Computed values

Within sX-LDA, Pb2Sb2O4BrCl (space group Amm2, No. 38) (uniaxial strain ∥ [001]: +1.6%, transverse dimensions constant) is found to have a computed Eg^dir of 2.580 eV.
Experimentally, Mg0.25Zn0.75O (alloy, wurtzite, P63mc) has a band gap of 3.8 eV (film, 300 K, optical absorption). Within MN15, ordered Mg0.25Zn0.75O (space group P-43m, No. 215) (-1.5% [001] uniaxial strain) is found to have a computed Eg^dir of 4.755 eV.
YAl3N4 (space group I-42m) (on the lattice of YGa3N4) was studied in r2SCAN+rVV10, where its computed Eg^dir equals 3.384 eV.
Within r²SCAN, Na2YSbO4 (space group P2/m, No. 10) is found to have a computed Eg^dir of 2.103 eV.
MgHg2Zn2Se5 (space group Imm2) was studied in r2SCAN+D3(BJ), where its computed Eg^dir equals 0.627 eV.
Within HSE06+D3(BJ), HfSn2S4Se2 (space group Cm, No. 8) (biaxially strained by +1.2% in the (001) plane) is found to have a computed Eg^dir of 1.501 eV, a ΔE vs. the undeformed cell of 3.068 meV/atom and a direction-averaged in-plane stress σip (positive for tension) of 1.768 GPa.
Cs2KLuCl6 (space group Fm-3m, No. 225) was studied in HSE06, where its computed Eg^dir equals 6.575 eV.
ordered CdS0.75Te0.25 (space group P3m1, No. 156) was studied in HSE06, where its computed Eg^dir equals 0.741 eV.
AcSCl (space group F-43m, No. 216) (biaxially strained by +0.5% in the (111) plane) was studied in HSE12, where its computed Eg^dir equals 5.152 eV, its ΔE vs. the undeformed cell equals 0.274 meV/atom and its direction-averaged in-plane stress σip (positive for tension) equals 0.376 GPa.
barium nickelate (BaNiO3) (space group P63mc, No. 186) ((0001) in-plane biaxial strain of +2%, no out-of-plane cell relaxation) was studied in r2SCANh, where its computed Eg^dir equals 2.820 eV.
SnHfO3 (space group R3m, No. 160) (biaxially strained by -3% in the (0001) plane) was studied in DD-r2SCANH, where its computed Eg^dir equals 4.344 eV.
Within rMGGAC, GaAl2P3 (space group C2221) is found to have a computed Eg^dir of 2.288 eV.